BiZnPTe in R-3m, no. 166
functional: HSE06+D3
volume: 25.7 Å^3/atom

Pb5S2SeTe2 in I4mm, no. 107, under an applied pressure of 0.5 GPa
functional: r²SCAN
volume: 30.8 Å^3/atom

calcium aluminum arsenide CaAl2As2 in R-3m, no. 166
functional: GGA-PBEsol
volume: 23.0 Å^3/atom

tin telluride SnTe, freestanding sheet
functional: LDA
E_vac − E_VBM: 4.20 eV

silver gallium sulfide AgGaS2 in P3m1, no. 156
functional: GGA-PBEsol
volume: 18.4 Å^3/atom
experiment: AgGaS2 (I-42d): volume 21.15 Å³/atom (diffraction)

MgCdSSe in R3m, no. 160
functional: HSE
remark: doubtful: it includes the strain energy of another functional's geometry
heat of formation: -1.12 eV atom⁻¹

yttrium manganese lead silicide YMn2PbSi in I4mm, no. 107, cell parameters taken from YMn2GeSi
functional: GGA-PBEsol
total magnetic moment per atom: 0.67 μB per atom

TaSi3C4 in Amm2, no. 38, under an applied pressure of 3 GPa
functional: HSE
calculated E_gap: 0.00 eV

Mo3Pt5 in Pmm2, +1.2% uniaxial strain along [100]
functional: r²SCAN
maximum first-shell Pt–neighbour separation r_max: 2.932 Å
average Poisson strain: -0.437 %

fcc NpH2, +1.6% (001) biaxial strain
functional: r²SCAN
remark: not the ground state
total magnetic moment per atom: 1.24 μB per atom

Ru3Cu2 intermetallic in R-3m, no. 166
functional: GGA-PBEsol
lowest ω_opt(Γ) (< 0 if imaginary): 64.95 1/cm

2H-TaSe2 in P63/mmc, -3% uniaxial strain along [11-20], other dimensions held
functional: r2SCAN+D3(BJ)
density of states N(E) averaged over approximately EF ± 0.2 eV: 0.762 states/eV per atom
total energy per atom referenced to zero strain: 11.05 meV per atom
uniaxial stress σ (positive in tension): -5.546 GPa

Ti2CN in C2/m, no. 12, uniaxial strain ε = +1.5% along [100]
functional: r²SCAN
unit cell dimension a: 10.20 Å
lattice parameter b: 3.020 Å
c-axis lattice parameter: 5.238 Å
density: 5.096 g/cc
nearest-neighbor distance averaged over all atoms: 2.138 Å
shortest C–neighbor distance in the first coordination shell: 2.134 Å

Ta2Ir5Co intermetallic in Amm2, no. 38, +0.5% (001) biaxial strain
functional: r2SCAN-L
density of states N(E) averaged over approximately EF ± 0.2 eV: 0.483 states/eV per atom

cesium sodium vanadium selenide CsNa2VSe4 in I-42m, no. 121
functional: r²SCAN
heat of formation: -1.15 eV atom⁻¹

titanium silicide TiSi in P2_13, no. 198
functional: LDA
density of states N(E) averaged over approximately EF ± 0.2 eV: 0.924 states/eV per atom

Au5Sn in R32, -1.5% biaxial strain in the (11-20) plane
functional: GGA-PBEsol
volume: 17.7 Å^3/atom
experiment: unstrained Au5Sn (R32): volume 17.88 Å³/atom (diffraction)

chromium niobium telluride Cr2NbTe6 in P-31m, no. 162
functional: GGA-PBEsol
remark: not the ground state
density: 7.091 g/cc
nearest-neighbor distance averaged over all atoms: 2.685 Å
unit cell dimension a: 6.363 Å
c-axis lattice parameter: 6.427 Å
average nearest-neighbor distance at the 6-coordinate Nb site: 2.765 Å

TiMo2SSe5 in P3m1, no. 156
functional: LDA
remark: doubtful
density of states N(E) averaged over approximately EF ± 0.2 eV: 0.476 states/eV per atom

Ca3Ag2In in P4/mmm
functional: HSE
remark: doubtful
density of states N(E) averaged over approximately EF ± 0.2 eV: 0.595 states/eV per atom

Ti4CoCu3 in I4mm, -1.6% biaxial strain in the (001) plane
functional: HSE
volume: 13.8 Å^3/atom

Sn2As2Te5 in P-3m1, no. 164
functional: rev-vdW-DF2
volume: 29.8 Å^3/atom

Ru7Ge3Si in P-6m2, no. 187
functional: HSE
density of states N(E) averaged over approximately EF ± 0.4 eV: 0.431 states/eV per atom
degree of spin polarisation around EF: 5.65 %
largest atomic spin magnetic moment: 1.614 Bohr magnetons

hafnium titanium phosphide HfTiP in P-62m, no. 189
functional: PET-MAD-S 1.6 (machine-learned potential)
heat of formation: -1.18 eV atom⁻¹

ZrV2SiC4 in P3m1, no. 156
functional: MS-PBEl
calculated E_gap: 0.00 eV

Mn2V3GaS8 in R-3m
functional: r²SCAN
remark: not the ground state
G_Hill: 27.14 GPa
E_VRH: 73.65 GPa
C11: 123.7 GPa
C12: 68.50 GPa
C13: 58.14 GPa
C33: 157.7 GPa

palladium platinum bismuth telluride PdPt2BiTe in P2_1/m, no. 11
functional: r²SCAN
remark: doubtful: the cells may differ in a second way, such as a distortion that only some of them made, so their differences needn't come from the stated change
density of states N(E) averaged over approximately EF ± 0.2 eV: 0.494 states/eV per atom

Ti8SiC3 in R-3m
functional: vdW-DF-cx
remark: doubtful: it includes the strain energy of another functional's geometry
heat of formation: -0.49 eV atom⁻¹

Lu5Cu4Al intermetallic in P4/mmm, no. 123
functional: r²SCAN
bulk modulus: 82 GPa

Ag2AuSb4 in C2/m, +0.5% biaxial strain in the (001) plane
functional: HISS
density of states N(E) averaged over approximately EF ± 0.2 eV: 0.407 states/eV per atom

Sn3ZrS4Se4 in P2/m, no. 10
functional: PET-MAD-S 1.6+D3(BJ) (machine-learned potential)
lowest ω_opt(Γ) (< 0 if imaginary): 31.46 1/cm

Ti2Co intermetallic in I4/mmm, no. 139, +2.4% axial strain along [110] at fixed cross-section
functional: GGA-PBEsol
nearest-neighbor distance averaged over all atoms: 2.554 Å
shortest Ti–neighbor distance in the first coordination shell: 2.554 Å
maximum first-shell Ti–neighbour separation r_max: 3.257 Å